tetragonal Ga<sub>3</sub>B<sub>2</sub>As<sub>5</sub> (I-4m2)
functional: PET-MAD-S 1.6 (machine-learned potential)
mean phonon thermal conductivity κ<sub>ph</sub> at a temperature of 300 K: 30.21 W/mK
lattice thermal conductivity perpendicular to the c axis at room temperature: 36.35 W/mK
directionally averaged lattice thermal conductivity at room temperature without isotope scattering: 31.36 W/mK

ZrO2 (P42/nmc), +1% uniaxial strain along [001]
functional: PET-MAD-S 1.6+D3(BJ) (machine-learned potential)
mean phonon thermal conductivity κ<sub>ph</sub> at a temperature of 300 K: 5.238 W/mK
lattice thermal conductivity perpendicular to the c axis at room temperature: 5.955 W/mK
c-axis lattice thermal conductivity at room temperature: 3.804 W/mK
directionally averaged lattice thermal conductivity at room temperature without isotope scattering: 5.257 W/mK
experiment: unstrained ZrO2 (tetragonal (Y-TZP), P42/nmc): thermal conductivity 3 W/(m K) (ceramic, yttria-stabilised); unstrained ZrO2 (tetragonal, P42/nmc): thermal conductivity 2.5 W/(m K) (ceramic, 293 K, Y2O3-stabilised (Y-TZP))

Sc2InAlN4 (R-3m), +0.75% biaxial strain in the (0001) plane
functional: PET-OMAD-S (machine-learned potential)
mean phonon thermal conductivity κ<sub>ph</sub> at a temperature of 300 K: 7.734 W/mK
lattice thermal conductivity perpendicular to the c axis at room temperature: 9.072 W/mK
c-axis lattice thermal conductivity at room temperature: 5.059 W/mK
directionally averaged lattice thermal conductivity at room temperature without isotope scattering: 7.739 W/mK

orthorhombic Ga<sub>5</sub>BSb<sub>6</sub> (Pmm2)
functional: PET-OMAD-S+D3(BJ) (machine-learned potential)
mean phonon thermal conductivity κ<sub>ph</sub> at a temperature of 300 K: 14.57 W/mK
directionally averaged lattice thermal conductivity at room temperature without isotope scattering: 14.82 W/mK

rock-salt SrSe (Fm-3m)
functional: r²SCAN
mean phonon thermal conductivity κ<sub>ph</sub> at a temperature of 300 K: 16.24 W/mK
directionally averaged lattice thermal conductivity at room temperature without isotope scattering: 17.52 W/mK

chalcopyrite InCuS<sub>2</sub> (I-42d)
functional: PBEsol
mean phonon thermal conductivity κ<sub>ph</sub> at a temperature of 300 K: 11.55 W/mK
lattice thermal conductivity perpendicular to the c axis at room temperature: 11.26 W/mK
c-axis lattice thermal conductivity at room temperature: 12.12 W/mK
directionally averaged lattice thermal conductivity at room temperature without isotope scattering: 11.61 W/mK
experiment: thermal conductivity 0.037 W/(cm K) (chalcopyrite)

tetragonal Ga<sub>3</sub>P<sub>2</sub>Sb (I-4m2)
functional: PET-OMat-S (machine-learned potential)
mean phonon thermal conductivity κ<sub>ph</sub> at a temperature of 300 K: 19.41 W/mK
lattice thermal conductivity perpendicular to the c axis at room temperature: 22.54 W/mK
directionally averaged lattice thermal conductivity at room temperature without isotope scattering: 20.02 W/mK

orthorhombic AlGa<sub>2</sub>InP<sub>4</sub> (Amm2)
functional: PET-OMat-S (machine-learned potential)
mean phonon thermal conductivity κ<sub>ph</sub> at a temperature of 300 K: 30.08 W/mK
directionally averaged lattice thermal conductivity at room temperature without isotope scattering: 30.60 W/mK

NaCaAs (F-43m)
functional: PET-OMat-S (machine-learned potential)
mean phonon thermal conductivity κ<sub>ph</sub> at a temperature of 300 K: 5.456 W/mK
directionally averaged lattice thermal conductivity at room temperature without isotope scattering: 5.487 W/mK

tetragonal Zn<sub>2</sub>MgO<sub>3</sub> (I-4m2), at 4 GPa
functional: r²SCAN
mean phonon thermal conductivity κ<sub>ph</sub> at a temperature of 300 K: 33.73 W/mK
lattice thermal conductivity perpendicular to the c axis at room temperature: 37.23 W/mK
directionally averaged lattice thermal conductivity at room temperature without isotope scattering: 36.72 W/mK

marcasite-type RuAs<sub>2</sub> (Pnnm), +2% uniaxial strain along [001]
functional: PET-OMat-S+D3(BJ) (machine-learned potential)
mean phonon thermal conductivity κ<sub>ph</sub> at a temperature of 300 K: 33.99 W/mK
directionally averaged lattice thermal conductivity at room temperature without isotope scattering: 36.18 W/mK
experiment: unstrained RuAs2 (Pnnm): thermal conductivity 16 W/(m K) (polycrystal, 295 K, laser flash)

zinc-blende CdSe (F-43m)
functional: PET-OMAD-S+D3(BJ) (machine-learned potential)
mean phonon thermal conductivity κ<sub>ph</sub> at a temperature of 300 K: 7.317 W/mK
directionally averaged lattice thermal conductivity at room temperature without isotope scattering: 7.550 W/mK
experiment: CdSe (P63mc): thermal conductivity 7.498 W/(m K) (295 K, photopyroelectric diffusivity and effusivity)

AgGaSSe (I212121)
functional: PBEsol
remark: doubtful
mean phonon thermal conductivity κ<sub>ph</sub> at a temperature of 300 K: 0.867 W/mK
directionally averaged lattice thermal conductivity at room temperature without isotope scattering: 0.871 W/mK

AlBN2 (R3m), +1% biaxial strain in the (0001) plane
functional: PET-MAD-S 1.6 (machine-learned potential)
mean phonon thermal conductivity κ<sub>ph</sub> at a temperature of 300 K: 20.94 W/mK
lattice thermal conductivity perpendicular to the c axis at room temperature: 14.69 W/mK
c-axis lattice thermal conductivity at room temperature: 33.43 W/mK
directionally averaged lattice thermal conductivity at room temperature without isotope scattering: 21.11 W/mK

half-Heusler CoZrSb (F-43m)
functional: r²SCAN
mean phonon thermal conductivity κ<sub>ph</sub> at a temperature of 300 K: 25.97 W/mK
directionally averaged lattice thermal conductivity at room temperature without isotope scattering: 27.48 W/mK
experiment: thermal conductivity 19 W/(m K) (polycrystal, 295 K)

wurtzite ZnSe (P6<sub>3</sub>mc), +1% biaxial strain in the (11-20) plane
functional: PET-OMat-S (machine-learned potential)
mean phonon thermal conductivity κ<sub>ph</sub> at a temperature of 300 K: 12.64 W/mK
lattice thermal conductivity perpendicular to the c axis at room temperature: 12.66 W/mK
c-axis lattice thermal conductivity at room temperature: 12.58 W/mK
directionally averaged lattice thermal conductivity at room temperature without isotope scattering: 13.30 W/mK
experiment: unstrained ZnSe (F-43m): thermal conductivity 18 W/(m K) (polycrystal, CVD); unstrained ZnSe (cubic, F-43m): thermal conductivity 18 W/(m K) (single crystal)

rock-salt MgSe (Fm-3m)
functional: PBEsol
mean phonon thermal conductivity κ<sub>ph</sub> at a temperature of 300 K: 11.95 W/mK
directionally averaged lattice thermal conductivity at room temperature without isotope scattering: 12.30 W/mK

rhombohedral B<sub>6</sub>P (R-3m)
functional: PET-OMAD-S (machine-learned potential)
mean phonon thermal conductivity κ<sub>ph</sub> at a temperature of 300 K: 141.8 W/mK
lattice thermal conductivity perpendicular to the c axis at room temperature: 148.2 W/mK
c-axis lattice thermal conductivity at room temperature: 128.8 W/mK
directionally averaged lattice thermal conductivity at room temperature without isotope scattering: 157.8 W/mK
experiment: thermal conductivity 0.38 W/(cm K) (rhombohedral), thermal conductivity 0.38 W/(cm K), or 38 W/(m K) (polycrystal, 298 K, impure oligocrystalline sample)

orthorhombic ordered CdSe<sub>0.75</sub>Te<sub>0.25</sub> (Pmm2)
functional: PET-OMat-S (machine-learned potential)
mean phonon thermal conductivity κ<sub>ph</sub> at a temperature of 300 K: 4.948 W/mK
directionally averaged lattice thermal conductivity at room temperature without isotope scattering: 5.009 W/mK

wurtzite BeO (P6<sub>3</sub>mc)
functional: PET-OMat-S+D3(BJ) (machine-learned potential)
mean phonon thermal conductivity κ<sub>ph</sub> at a temperature of 300 K: 353.8 W/mK
lattice thermal conductivity perpendicular to the c axis at room temperature: 355.3 W/mK
c-axis lattice thermal conductivity at room temperature: 350.8 W/mK
directionally averaged lattice thermal conductivity at room temperature without isotope scattering: 360.7 W/mK
experiment: thermal conductivity 250 W/(m K) (approximate), thermal conductivity 370 W/(m K) (bromellite, in the basal plane), thermal conductivity 240 W/(m K) (99.5% pure ceramic)

CaF2 (Fm-3m)
functional: r²SCAN
remark: doubtful
mean phonon thermal conductivity κ<sub>ph</sub> at a temperature of 300 K: 10.97 W/mK
directionally averaged lattice thermal conductivity at room temperature without isotope scattering: 11.03 W/mK
experiment: thermal conductivity 9.71 W/(m K) (cubic, single crystal, 309 K)

rock-salt ZnO (Fm-3m)
functional: PET-OMAD-S (machine-learned potential)
mean phonon thermal conductivity κ<sub>ph</sub> at a temperature of 300 K: 7.042 W/mK
directionally averaged lattice thermal conductivity at room temperature without isotope scattering: 7.122 W/mK
experiment: ZnO (P63mc): thermal conductivity 60 W/(m K) (ceramic, 298 K, 0.5% porosity)

orthorhombic LaO<sub>2</sub> (Amm2)
functional: PET-OMat-S (machine-learned potential)
mean phonon thermal conductivity κ<sub>ph</sub> at a temperature of 300 K: 7.698 W/mK
directionally averaged lattice thermal conductivity at room temperature without isotope scattering: 7.704 W/mK

wurtzite ZnTe, +1.5% uniaxial strain along [11-20]
functional: r²SCAN
remark: doubtful: the differences between the cells may be largely numerical noise or rounding
mean phonon thermal conductivity κ<sub>ph</sub> at a temperature of 300 K: 14.77 W/mK
lattice thermal conductivity perpendicular to the c axis at room temperature: 14.76 W/mK
c-axis lattice thermal conductivity at room temperature: 14.78 W/mK
directionally averaged lattice thermal conductivity at room temperature without isotope scattering: 15.32 W/mK
experiment: unstrained ZnTe (F-43m): thermal conductivity 18 W/(m K) (300 K); unstrained ZnTe (cubic, F-43m): thermal conductivity 0.18 W/(cm K) (300 K)